monoclinic HgZnSeTe (space group #9) was studied in PET-OMAD-S (machine-learned potential) (remark: without LO-TO splitting), where its highest-frequency Γ mode without LO–TO splitting equals 213 cm^-1.
high-pressure clinoenstatite (magnesium metasilicate) (space group #15) (+2% biaxial strain in the (100) plane, other dimensions held) was studied in mBEEF, where its calculated electronic band gap equals 5.5 eV. In the lab, unstrained MgSiO3 (enstatite, Pbca) shows a band gap of 8.8 eV (300 K, normal-incidence specular reflectance).
Within LDA, trigonal Zr$_2$C (dizirconium carbide) (space group #164) (on the lattice of Ti2C) is found to have a density of states N(E) averaged over approximately E$_F$ ± 0.2 eV of 0.717 states/eV per atom and a mean Fermi velocity ⟨v$_F$⟩ of 3.842 10⁵ m/s.
orthorhombic Mn-Sn compound Mn$_3$Sn$_2$ (space group #62) (+1.8% shear strain between [100] and [010]) was studied in HSE06, where its density of states N(E) averaged over approximately E$_F$ ± 0.4 eV equals 0.346 states/eV per atom, its spin polarization around the Fermi energy equals -10.17 % and its largest atomic spin magnetic moment equals 4.370 μB. In experiments on unstrained Mn3Sn2 (Pnma), the ordered moment is 2.3 μB (powder, for Mn, neutron diffraction at low temperature).
CdP2 (space group Pna21) (at 2 GPa) was studied in vdW-DF-cx, where its direction-averaged hole mass m$_h$ (harmonic mean) equals 0.528 m_0.
Within MACE-MPA-0 (machine-learned potential), Pt2NiAgAl8 (space group P2/m) (remark: without LO-TO splitting) is found to have a highest-frequency Γ mode without LO–TO splitting of 349 cm^-1.
monoclinic palladium niobium selenide (PdNb$_2$Se$_6$) (space group #12) (+0.75% biaxial strain in the (100) plane) was studied in r²SCAN+D3(BJ), where its calculated electronic band gap equals 0.0 eV.
Within PET-MAD-S 1.6 (machine-learned potential), tetragonal ZrSeS (space group #115) (+1% uniaxial strain along [100]) is found to have a V/N of 25 Å3/atom.
Fe2ScO (space group I41/amd) (on the lattice of Fe2InO) was studied in PBEsol, where its density of states N(E) averaged over approximately E$_F$ ± 0.2 eV equals 1.057 states/eV per atom and its largest atomic spin magnetic moment equals 1.746 μB.
Within vdW-DF-C09, rhombohedral Ba-Rh-Zn compound Ba$_2$Rh$_2$Zn (space group #166) (-0.8% biaxial strain in the (10-10) plane) is found to have a density of states N(E) averaged over approximately E$_F$ ± 0.2 eV of 0.928 states/eV per atom.
Within r2SCAN, tetragonal Sr$_2$Ag$_2$CoO$_2$Se$_2$ (space group #139) is found to have a V/N of 18 Å3/atom.
tetragonal indium gallium aluminum arsenide (In$_4$Ga$_3$AlAs$_8$) (space group #115) was studied in r²SCAN0 (remark: doubtful), where its optical reflectance for 589 nm light equals 28.69 %, its RI at 589 nm equals 3.307, its Im(ñ) at 589 nm equals 0.015 and its RI at 193 nm equals 2.002.
Within r2SCAN, Ta5Cr4 (space group I4/mmm) (-3% biaxial strain in the (110) plane) (remark: doubtful) is found to have a strain energy per atom of 28.66 meV per atom.
Within r2SCAN, Eu2AgAuAs2 (space group P-6m2) (+3% uniaxial strain along [1-100]) is found to have a density of states N(E) averaged over approximately E$_F$ ± 0.2 eV of 0.844 states/eV per atom, a spin polarization around the Fermi energy of 96.95 %, a largest atomic spin magnetic moment of 6.537 μB, a strain energy per atom of 6.333 meV per atom and a uniaxial stress (tension positive) of 2.913 GPa.
Within BEEF-vdW, MnRhO4 (space group P21) is found to have a density of states N(E) averaged over approximately E$_F$ ± 0.4 eV of 0.490 states/eV per atom, a spin polarization around the Fermi energy of 45.72 % and a largest atomic spin magnetic moment of 2.830 μB.
Within PBEsol, orthorhombic CuCrO$_4$ (copper(II) chromate) (space group #63) (+1.6% uniaxial strain along [100], other dimensions held) (remark: doubtful: this method may have relaxed the cell to another structure than the given one) is found to have a density of states N(E) averaged over approximately E$_F$ ± 0.4 eV of 0.429 states/eV per atom.